Calculated properties

Compound & Space group & System & Functional & Remark & Result & observed \\
\hline
PtHfS$_{2}$Se$_{2}$ & P$\bar{3}$m1 & - & HSE06+D3(BJ) & - & formation energy per atom -1.16 eV atom⁻¹ & - \\
ScSBr & C2/m & - & r²SCAN+rVV10 & - & formation energy per atom -2.11 eV atom⁻¹ & - \\
TiAg2Al & Fm-3m & - & DFT-PBEsol & without LO-TO splitting & ω$_{max}$(Γ) 232 cm^-1 & - \\
AgNa$_{4}$I$_{5}$ & Immm & - & PET-MAD-S 1.6 (machine-learned potential) & without LO-TO splitting & ω$_{max}$(Γ) 166 cm^-1 & - \\
NiLi & R$\bar{3}$m & - & vdW-DF-C09 & doubtful: the average over energy may be far from the value at the Fermi level itself, and can even change the other way & mean density of states in a window of roughly ±0.2 eV centred on E$_{F}$ 0.950 states/eV per atom & - \\
In$_{2}$GaNaCl$_{6}$ & R$\bar{3}$ & - & PET-MAD-S 1.6 (machine-learned potential) & without LO-TO splitting & ω$_{max}$(Γ) 297 cm^-1 & - \\
paraelectric Al$_{2}$BaO$_{4}$ & - & -0.75% uniaxial strain along [1-100] & PET-MAD-S 1.6+D3(BJ) (machine-learned potential) & - & volume 14.7 Å^3/atom & unstrained Al2BaO4 (P6322): volume = 14.82 Å³/atom (diffraction) \\
Mg$_{2}$BaN$_{2}$ & P$\bar{3}$m1 & at 6 GPa & DFT-PBEsol & without LO-TO splitting & ω$_{max}$(Γ) 504 cm^-1 & - \\
ordered Ba$_{0.5}$Sr$_{1.5}$Zn & P4mm & - & DFT-r2SCAN & - & formation energy per atom -0.14 eV atom⁻¹ & - \\
TiTlAuAg$_{2}$S$_{4}$ & P$\bar{4}$2m & - & optB88-vdW & - & volume 26.1 Å^3/atom & - \\
GaAl2BN4 & I-4 & -3% biaxial strain in the (001) plane, other dimensions held & DFT-PBEsol & - & computed energy band gap 3.10 eV & - \\
WRuAg2 & Cmcm & on the lattice of WRuIr2 & BLYP & - & mean density of states in a window of roughly ±0.2 eV centred on E$_{F}$ 0.744 states/eV per atom & - \\
fct PtCo & - & -2.4% uniaxial strain along [110] & DFT-HSE06 & - & mean density of states in a window of roughly ±0.2 eV centred on E$_{F}$ 0.393 states/eV per atom; DOS spin polarization near E$_{F}$ -44.53 %; highest spin magnetic moment among all atomic sites 2.358 μ_B & PtCo (P4/mmm): ordered moment = 1.7 μB (for Co, on a powder) \\
Ga$_{2}$MgPdLa & F222 & - & DFT-HSE06 & - & computed energy band gap 0.00 eV & - \\
SrClBr & R-3m & +1% biaxial strain in the (11-20) plane, other dimensions held & HLE17 & - & computed smallest direct gap 6.247 eV & - \\
Co2GaGe & Fm-3m & +4.5% biaxial strain in the (001) plane & DFT-r2SCAN & - & crystallographic density D$_{x}$ 8.734 g/cc; mean nearest-neighbor separation 2.527 Å; shortest center-to-vertex distance in the Co coordination polyhedron 2.527 Å; longest Co bond length in the first coordination shell 2.527 Å; lattice strain Δd/d$_{0}$ of the (001) planes -3.900 % & - \\
Mn6GaSn2Si3 & Cmmm & at 16 GPa & DFT-PBEsol & - & mean density of states in a window of roughly ±0.4 eV centred on E$_{F}$ 1.009 states/eV per atom; DOS spin polarization near E$_{F}$ -27.37 %; highest spin magnetic moment among all atomic sites 1.292 μ_B & - \\
C$_{3}$Si$_{5}$ & R3m & - & MACE-MPA-0 (machine-learned potential) & - & volume 12.1 Å^3/atom & - \\
WPtCuZn & F-43m & - & rSCAN & - & mean density of states in a window of roughly ±0.2 eV centred on E$_{F}$ 0.775 states/eV per atom; mean Fermi speed 3.285 10⁵ m/s & - \\
RuPSe & P2$_{1}$/c & +0.75% biaxial strain in the (001) plane & DFT-PBEsol & - & volume 16.2 Å^3/atom & - \\
CuLa$_{2}$ & P$\bar{3}$m1 & - & SOGGA & doubtful & mean Fermi speed 3.119 10⁵ m/s; unscreened plasma energy averaged over polarisation directions 3.680 eV; intraband plasma frequency ω$_{p}$ (E ∥ ab) 3.437 eV; product of resistivity and electron mean free path, averaged over directions 15.56 10⁻¹⁶ Ω m²; ρλ figure of merit for basal-plane transport 17.59 10⁻¹⁶ Ω m² & - \\
PtNiNb$_{6}$ & Pm$\bar{3}$ & - & DFT-PBEsol & - & formation energy per atom -0.25 eV atom⁻¹ & - \\
VScO$_{4}$ & P2/c & - & PET-OMAD-S+D3(BJ) (machine-learned potential) & - & volume 9.8 Å^3/atom & VScO4 (I41/amd): volume = 11.79 Å³/atom (296 K, diffraction) \\
K2LaYO4 & P2/m & - & DFT-HSE06 & - & computed smallest direct gap 5.081 eV & - \\
SnAl$_{3}$Ba$_{2}$ & Pmm2 & - & N12 & - & formation energy per atom -0.24 eV atom⁻¹ & - \\
Rb2CrF5 & P4/mmm & +4.5% biaxial strain in the (001) plane, other dimensions held & r²SCAN+rVV10 & - & highest spin magnetic moment among all atomic sites 2.533 μ_B & - \\
NbLaSrBaO$_{6}$ & Cm & - & r²SCAN+D3(BJ)-ATM & - & formation energy per atom -3.32 eV atom⁻¹ & - \\
Bi$_{4}$CdZnSr$_{4}$ & Cm & +3.6% biaxial strain in the (001) plane, other dimensions held & DFT-r2SCAN & - & frequency of the lowest Γ-point optical mode (negative values denote imaginary frequencies) 41.10 cm^-1 & - \\
AlGa$_{2}$AgY & I$\bar{4}$m2 & - & DFT-PBEsol & - & mean density of states in a window of roughly ±0.2 eV centred on E$_{F}$ 0.209 states/eV per atom; Voigt–Reuss–Hill shear modulus 55.46 GPa; Young's modulus E in the Hill approximation 138.7 GPa; elastic modulus C$_{11}$ 153.0 GPa; elastic modulus C$_{12}$ 53.42 GPa; elastic modulus C$_{13}$ 60.35 GPa & - \\
AlGa$_{2}$SbTe$_{3}$ & Cm & - & DFT-r2SCAN & - & mean distance between the antimony site and the 4 closest atoms 2.664 Å & - \\
PbSi$_{5}$ & C2/m & - & DFT-r2SCAN & - & unit-cell edge length a 17.62 Å; b-axis length 3.997 Å; cell length c 8.008 Å; crystallographic density D$_{x}$ 4.204 g/cc; mean nearest-neighbor separation 2.396 Å; β (conventional cell) 103.1 ° & - \\
MgCd2Zn2Te5 & I-4m2 & - & DFT-PBEsol & - & computed smallest direct gap 1.118 eV & - \\